First-principles data

We ran MACE-MPA-0 (machine-learned potential) on ScPb2SbO6 (P4/mmm) (-2% uniaxial strain along [110]) and found that its volume is 14 Å³/atom. We ran PBE on tetragonal Fe₂Sb (P4/nmm, no. 129) (remark: not the ground state; doubtful) and found that its volume is 16 Å³/atom. We ran PET-OMAD-S (machine-learned potential) on Ta2S5 (Cmmm) and found that its volume is 24 Å³/atom. When CdTe is calculated with PBE+D3(BJ) (remark: without LO-TO splitting), the highest zone-center phonon frequency is 142 cm-1. In experiments on CdTe (F-43m), the highest zone-centre phonon is 141 cm⁻¹ (Raman scattering).